Calculated properties

[GW (G0W0 from PBE)] ordered InSe0.75S0.25 (space group P3m1, #156): computed minimum direct band gap = 1.008 eV
[GGA-PBE] ordered Ge0.5Si0.5O2 (space group P-421m, #113): computed minimum direct band gap = 2.652 eV
[PBE0] Cd2ZnS2Se (space group P3m1): computed minimum direct band gap = 2.114 eV
[HSE06+D3(BJ)-ATM] hexagonal barium titanium oxide, ε_[1-100] = -1%, uniaxial: computed minimum direct band gap = 3.289 eV [lab value: unstrained BaTiO3 (tetragonal, P4mm): smallest direct gap 3.13 eV (single crystal, 298 K, from k^2 extrapolation, optical absorption edge)]
[HSE06@PBE] CaZn3O4 (space group Amm2, #38), (010) plane strained biaxially by -2%: computed minimum direct band gap = 3.052 eV
[GW (G0W0 from PBE)] InGa3Al2P6 (space group P3m1): computed minimum direct band gap = 2.065 eV
[GGA-PBE] RbPbI2Br (space group P4/mmm, #123): computed minimum direct band gap = 0.994 eV
[r²SCAN0] Ca2ZrTiO6 (space group Fm-3m, #225), constrained to the Sr2ZrTiO6 lattice: computed minimum direct band gap = 4.995 eV
[PBE0] Cu2ScGaO4 (space group P-3m1): computed minimum direct band gap = 4.445 eV
[HSE] tetragonal perovskite potassium niobium oxide, ε_[100] = +0.8%, uniaxial: computed minimum direct band gap = 3.760 eV
[r²SCANh] titania (space group P3221, #154): computed minimum direct band gap = 4.823 eV [lab value: TiO2 (anatase, I41/amd): smallest direct gap 3.5 eV]
[HSE06+D3(BJ)-ATM] ordered Sc0.8Al0.2N (space group I4/mmm, #139): computed minimum direct band gap = 1.107 eV
[HSE03] hexagonal cesium magnesium trichloride, ε_[0001] = +0.75%, uniaxial: computed minimum direct band gap = 6.183 eV [lab value: unstrained CsMgCl3 (P63/mmc): band gap 8.5 eV]
[GGA-PBE] spinel ZnIn2O4 (space group Fd-3m), +1% uniaxial strain along [111]: computed minimum direct band gap = 1.148 eV
[HSE06@PBE] lithium carbonate (space group P63/m, #176): computed minimum direct band gap = 7.494 eV [lab value: Li2CO3 (C2/c): optical gap 7.5 eV (roughly, between 7.1 and 7.6 eV by the onset's assumed shape, at 295 K, by reflection electron energy loss spectroscopy)]
[GLLB-SC] cubic silicon nitride: computed minimum direct band gap = 5.803 eV [lab value: band gap 4.8 eV (cubic spinel, powder, soft X-ray absorption and emission spectroscopy)]
[HSE06@PBE] In6P5As (space group Cm, #8), ε_[001] = +1%, uniaxial: computed minimum direct band gap = 1.136 eV
[B3LYP] BaCaZr2O6 (space group P4/mmm, #123), constrained to the BaSrZr2O6 lattice: computed minimum direct band gap = 5.453 eV
[HSEsol] AlB5N6 (space group P-6m2, #187): computed minimum direct band gap = 4.648 eV
[RPBE+D3] ordered Ge0.25Si0.75O2 (space group Immm, #71): computed minimum direct band gap = 3.538 eV
[GGA-PBE] magnesium metatitanate (space group C2/c, #15): computed minimum direct band gap = 3.925 eV [lab value: MgTiO3 (R-3): band gap 3.7 eV (298 K)]
[r²SCAN+rVV10] GaAl2PAs2 (space group P3m1, #156): computed minimum direct band gap = 1.900 eV
[HSE03] Sc2LaAlO6 (space group R3, #146): computed minimum direct band gap = 5.666 eV
[r²SCAN+D3(BJ)] rock-salt zinc(II) oxide (space group Fm-3m, #225): computed minimum direct band gap = 2.598 eV [lab value: ZnO (wurtzite, P63mc): band gap 3.4 eV (300 K)]
[rev-vdW-DF2] MoSeTe (space group P3m1, #156), [11-20]–[0001] shear strain: +1.5%: computed minimum direct band gap = 0.767 eV
[HSE06@PBE] α-NaS (space group P-62m): computed minimum direct band gap = 2.756 eV
[PBE0@PBE] Al5GaAs4Sb2 (space group P1, #1), (100) plane strained biaxially by -1%: computed minimum direct band gap = 2.186 eV
[HSE] Ba2ZrSnO6 (space group Fm-3m, #225): computed minimum direct band gap = 6.195 eV [lab value: BaZr0.5Sn0.5O3 (alloy, Pm-3m): band gap 4.2 eV (UV-vis diffuse reflectance at room temperature)]
[HSE] BaPbHf2O6 (space group Amm2): computed minimum direct band gap = 5.336 eV
[PW91] SrAl2HfO6 (space group Imm2, #44): computed minimum direct band gap = 4.053 eV
[r²SCAN+rVV10] Cd3SSe2 (space group I4/mmm, #139) (remark: doubtful: the gap is so narrow that the bands may be crossed or inverted): computed minimum direct band gap = 1.244 eV
[GW (G0W0 from PBE)] thallous chloride (space group Fm-3m, #225), ε_[001] = +2.25%, uniaxial: computed minimum direct band gap = 4.001 eV [lab value: unstrained TlCl (Pm-3m): smallest direct gap 3.42 eV]